Calculated properties

Q: What does DFT-r2SCAN give for rhombohedral BiAlCl6 (R3, No. 146)?
A: The shear modulus G is 6 GPa and the Young's modulus (Y) is 14 GPa.

Q: What does DFT (LDA) give for the (0001) surface of Sc2WOs3 (P63/mmc)?
A: The specific surface energy is 2.80 J m⁻².

Task: estimate the DFT-PBEsol result for monoclinic Cs2Bi2V2WO12 (C2/c, No. 15).
Answer: volume 17.8 Å³ per atom

Q: What does Boltzmann equation in r²SCAN give for Ag2BeGeTe4 (I-4) (temperature: 300)?
A: The average κ_L at 300 K (BTE, r2SCAN) is 1.71 W/(m K), the lowest directional κ_L at 300 K (r2SCAN, phonon BTE) is 1.55 W/(m K), the ratio of maximum to minimum directional lattice thermal conductivity at 300 K from the Boltzmann transport equation with the r2SCAN functional is 1.16, the mean fractional phonon linewidth at T = 300 K from r²SCAN Boltzmann transport calculations is 2.87 % and the fractional contribution of intermode tunnelling to κ_ph at T = 300 K from the phonon Boltzmann equation in r2SCAN is 4.84 %.

Q: What does r²SCAN+rVV10 give for Hg3Cd5As4Br4 (P2/m)?
A: The hole DOS mass is 0.84 m_0, the minimum CB to CB+1 separation ΔE_min around the CBM is 1.02 eV, the m*_e along the lightest axis is 0.11 m_0, the largest principal value of the conduction-band effective mass tensor is 0.31 m_0, the vertical energy gap from the conduction band edge to the next band up is 1.17 eV and the smallest energy separation to the next band among states near the valence band maximum is 0.15 eV.

Task: estimate the DFT-r2SCAN result for monoclinic AlBO3 (C2/c, No. 15).
Answer: optical permittivity ε_opt 2.55, lowest optical phonon frequency at Γ 98 cm⁻¹ and wavenumber of the highest vibrational mode at the Brillouin zone center with TO–LO splitting 1601 cm⁻¹

Q: What does r²SCAN, quasi-harmonic to first order give for orthorhombic Tm2Zr5Nb (Amm2, No. 38)?
A: The α_V/3 at 300 K (r2SCAN) is 7.5 ppm/°C, the mean linear CTE (300–1000 K, r2SCAN) is 8.0 ppm/°C, the average Grüneisen parameter at 300 K (r2SCAN) is 1.08 and the r2SCAN thermal pressure coefficient at 300 K is 1.86 MPa/K.

Task: estimate the r²SCAN+DMFT at 600 K result for tetragonal CaCoN (P4_2/mmc, No. 131) (double counting: following, bands: r2scan, kelvin: 600).
Answer: change in resistivity ρ on lowering the assumed scattering rate from Γ to Γ/10 21 %, paramagnetic PF (DMFT, 600 K) 0.3 μW/(cm K²) and electronic contribution to the thermal conductivity of the paramagnetic phase at 600 K (DMFT) 8.9 W/(m K)

Q: What does DFT-HSE06 give for tetragonal AlTiSbO6 (P4_2nm, No. 102)?
A: The computed band gap is 3.36 eV.

Task: estimate the phonons alone in r²SCAN, at 300 K result for tetragonal Mg6In2N (P4/mmm, No. 123).
Answer: r2SCAN electron mean free path at 300 K, including any spin-orbit correction 13.2 nm and resistivity due to electron-phonon scattering at 300 K 12.65 μΩ-cm

Q: What does r²SCAN+rVV10 give for a monoclinic Ag2MgGeTe4(1 0 1) slab (Pc, No. 7)?
A: The specific surface energy is 0.42 J m⁻².

Q: What does DFT-HSE06 give for tetragonal ZnIn2SiAs4 (I-4, No. 82)?
A: The magnetic moment per atom is 0.00 μB/atom.

Q: What does r²SCAN+rVV10 give for rhombohedral Sr3La2Ge2S4 (R-3m, No. 166)?
A: The crystallographic density D_x is 4.73 g/cm3, the E_compound − E_competing phases is 18 meV/atom, the cohesive energy E_c is 5.16 eV atom⁻¹ and the density of states at the Fermi level is 0.21 per eV per atom.

Measurements on Fe4O5 (Cmcm) find a bulk modulus of 201 GPa (high-pressure Fe4O5, powder, 300 K, synchrotron XRD in diamond-anvil cell).
Q: What does r²SCAN+U give for orthorhombic Fe4O5 (Cmcm, No. 63)?
A: The bulk elastic modulus is 189 GPa.

Task: estimate the a calculation of effective masses (r²SCAN on HSE06's structure, without spin-orbit coupling) result for orthorhombic Zn2GaPN4 (Pmn2_1, No. 31).
Answer: VB1–VB2 splitting at the VBM 0.29 eV

Q: What does DFT-r2SCAN give for tetragonal W4GeSi7 (P4mm, No. 99)?
A: The magnetic moment per atom is 0.00 μB/atom.

Q: What does DFT-r2SCAN give for hexagonal MoON (P-6m2, No. 187)?
A: The magnetic moment per atom is 0.00 μB/atom.

Task: estimate the Boltzmann equation in PET-OMat, on a structure that the potential relaxed and DFT didn't result for orthorhombic KDyF4 (Pnma, No. 62) (temperature: 300).
Answer: ratio of coherences' conductivity κ_C to total lattice thermal conductivity at 300 K (Boltzmann equation, machine-learned force field) 20.00 %, MLIP-BTE ratio of four-phonon to total scattering for heat-conducting modes at T = 300 K 8.0 %, phonon mean-free-path at a normalised accumulated thermal conductivity of 0.5 at 300 K (Peierls–Boltzmann equation, ML interatomic potential) 9.8 nm, 300 K lattice thermal conductivity (LTC) along a from the Peierls–Boltzmann equation using a machine-learned potential 2.00 W/(m K), lattice thermal conductivity κ_b at 300 K from BTE calculations with an ML potential 2.98 W/(m K) and lattice thermal conductivity along the c axis at 300 K (BTE, MLIP) 1.37 W/(m K)

Q: What does vdW-DF-cx give for TaOBr2 (C2/m)?
A: The crystallographic density D_x is 6.06 g/cm3, the E_compound − E_competing phases is 272 meV/atom and the density of states at the Fermi level is 0.44 per eV per atom.

Q: What does DFT-HSE06 give for orthorhombic MgTa2N4 (Cmcm, No. 63)?
A: The magnetic moment per atom is 0.00 μB/atom.

Q: What does DFT-r2SCAN give for CsBa4SrTa3Nb3O18 (Pmm2)?
A: The width of the transparency window above the lowest plasmon is 2.64 eV, the hyperbolic window width ΔE is 0.00 eV, the chroma C* is 68, the L* is 41, the a* is 64 and the CIELAB yellow-blue coordinate b* is 24.

Q: What does r²SCAN+rVV10 give for LaThSbTe (R3m)?
A: The magnetic moment per atom is 0.00 μB/atom.

Q: What does DFT-r2SCAN give for an orthorhombic CaGdTiTaO7(0 1 1) slab (Imma, No. 74)?
A: The specific surface energy is 1.29 J m⁻².

Q: What does MPB, on r²SCAN with the gap of HSE06 give for monoclinic PbTa2O6 (C2/c, No. 15)?
A: The minimum pitch between two waveguides at 532 nm is 685 nm.